Computed values

Measurements on Si3N4 (P31c) find a = 7.76, c = 5.62 Å (α). We ran HSE06 on α-silicon nitride and found that its cell length a is 7.747 Å and its unit-cell parameter c is 5.615 Å.
When Mg2InGa in P4/mmm is calculated with r2SCAN (remark: doubtful: the k-mesh, or the interpolation on it, may be too coarse), the cell length a is 3.166 Å and the unit-cell parameter c is 8.235 Å.
Experiment gives WGe2 (I4/mmm) a = 3.337, c = 8.276 Å (MoSi2 type, W-rich limit of homogeneity range, quenched from 77 kbar synthesis, X-ray powder diffraction). We ran r2SCAN on tungsten digermanide in I4/mmm and found that its cell length a is 3.323 Å and its unit-cell parameter c is 8.181 Å.
We ran r2SCAN on a nickel-for-palladium substitution in PdPtSi in Pnma (site fraction 1/8) and found that its cell length a is 6.404 Å, its b-axis lattice constant is 3.731 Å, its unit-cell parameter c is 7.220 Å, its average distance from the dopant site to its 13 nearest neighbors is 2.818 Å and its relative change in volume per atom is -0.915 %.
We ran r2SCAN on a fluorine-for-oxygen substitution (site 5 of 7) in Ti13Ba2O22 in Cmce (site fraction 1/44) and found that its cell length a is 11.64 Å, its b-axis lattice constant is 10.02 Å, its unit-cell parameter c is 14.10 Å, its average distance from the dopant site to its 4 nearest neighbors is 2.193 Å and its relative change in volume per atom is 0.482 %.
When Se substituting for Cl (site 1 of 3) in Cs2Sn2Cl5I in Amm2 (1 in 20) is calculated with r2SCAN, the cell length a is 5.584 Å, the b-axis lattice constant is 11.70 Å, the unit-cell parameter c is 11.36 Å, the average distance from the dopant site to its 2 nearest neighbors is 2.685 Å and the relative change in volume per atom is -2.014 %.
In experiments on TmNi4Au (F-43m), a = 6.967 Å (MgSnCu4 type, X-ray powder diffraction). We ran PBEsol on TmNi4Au in F-43m and found that its cell length a is 6.844 Å.
We ran r2SCAN on an oxygen-for-nitrogen substitution (site 2 of 4) in ordered Sc0.875Al0.125N in R-3m (doped with 4.17% oxygen) and found that its cell length a is 3.144 Å, its unit-cell parameter c is 61.58 Å, its average distance from the dopant site to its 6 nearest neighbors is 2.262 Å and its relative change in volume per atom is -0.066 %.
We ran r2SCAN on Al substituting for Mo in beta-MoB2 in R-3m (1 in 8) and found that its cell length a is 3.006 Å, its unit-cell parameter c is 20.91 Å, its average distance from the dopant site to its 10 nearest neighbors is 2.356 Å and its relative change in volume per atom is -0.313 %.
We ran PBEsol on Fe4Mn8Y in Immm (remark: doubtful) and found that its cell length a is 4.596 Å, its b-axis lattice constant is 8.134 Å and its unit-cell parameter c is 8.135 Å.
When an iridium-for-aluminum substitution in A15 AlV3 (site fraction 1/8) is calculated with PBEsol, the cell length a is 4.745 Å, the average distance from the dopant site to its 12 nearest neighbors is 2.644 Å and the relative change in volume per atom is -0.462 %.
We ran r2SCAN on a platinum-for-indium substitution in indium antimonide (site fraction 1/16) and found that its cell length a is 6.514 Å, its average distance from the dopant site to its 4 nearest neighbors is 2.585 Å and its relative change in volume per atom is -1.940 %.
We ran HSE06 on a nitrogen-for-oxygen substitution (4-fold site) in yttrium zirconate in C2/m (site fraction 1/21) and found that its cell length a is 6.868 Å, its b-axis lattice constant is 9.577 Å, its unit-cell parameter c is 5.596 Å, its average distance from the dopant site to its 4 nearest neighbors is 2.326 Å and its relative change in volume per atom is 1.062 %.
When CuAl2 (I4/mcm) is measured, a = 6.07, c = 4.87 Å (θ) and the density is 4.36 g/cm³ (θ). When theta-CuAl2 is calculated with r2SCAN, the cell length a is 6.010 Å, the unit-cell parameter c is 4.775 Å, the ρ_calc is 4.524 g/cc, the mean distance to the closest neighbouring atom is 2.501 Å and the smallest interatomic separation is 2.388 Å.
We ran HSE06+D3 on O1-nickel dioxide in P-3m1 and found that its cell length a is 2.760 Å and its unit-cell parameter c is 4.550 Å.
When Co4Rh2MoW in Amm2 is calculated with r2SCAN, the cell length a is 4.213 Å, the b-axis lattice constant is 5.237 Å and the unit-cell parameter c is 9.053 Å.
We ran PBEsol on a palladium-for-ruthenium substitution in skutterudite Ru4NdSb12 (doped with 12.5% palladium) and found that its cell length a is 9.271 Å, its average distance from the dopant site to its 6 nearest neighbors is 2.656 Å and its relative change in volume per atom is 0.355 %.
When a calcium-for-magnesium substitution in Al3NiMg2 in P63/mmc (doped with 25% calcium) is calculated with r2SCAN, the cell length a is 5.316 Å, the unit-cell parameter c is 8.301 Å, the average distance from the dopant site to its 16 nearest neighbors is 3.128 Å and the relative change in volume per atom is 4.890 %.
Experimentally, Sb2S3 (Pnma) has a = 11.284, b = 3.822, c = 11.203 Å (diffraction, on the paper's own axes). We ran r²SCAN+D3(BJ) on stibnite Sb2S3 in Pnma and found that its cell length a is 11.45 Å, its b-axis lattice constant is 3.835 Å and its unit-cell parameter c is 11.20 Å.
When Al4InSc3N8 in Pm is calculated with HSE06, the cell length a is 7.739 Å, the b-axis lattice constant is 3.297 Å and the unit-cell parameter c is 7.777 Å.
When a lutetium-for-yttrium substitution (next to 2 Sb, 1 Sn and 3 Te) in SnY8Sb3Te4 in R-3m (doped with 12.5% lutetium) is calculated with r2SCAN, the cell length a is 8.745 Å, the unit-cell parameter c is 21.45 Å, the average distance from the dopant site to its 6 nearest neighbors is 3.067 Å and the relative change in volume per atom is -0.786 %.
We ran r2SCAN on RbNaTa2O6 in P4/mmm and found that its cell length a is 3.994 Å and its unit-cell parameter c is 7.980 Å.
When an iridium-for-rhodium substitution (site 2 of 3) in Rh3RuCa2Si4 in P-4m2 (site fraction 1/12) is calculated with r2SCAN, the cell length a is 4.103 Å, the unit-cell parameter c is 9.919 Å, the average distance from the dopant site to its 4 nearest neighbors is 2.383 Å and the relative change in volume per atom is 0.010 %.
When a (001) film of Fe2Pd6Ag (about 8 Å thick (on the ordered crystal's own axes)) is calculated with PBEsol, the cell length a is 3.895 Å, the b-axis lattice constant is 8.637 Å, the mean distance to the closest neighbouring atom is 2.514 Å and the thickness t measured between outermost atomic centres is 6.310 Å.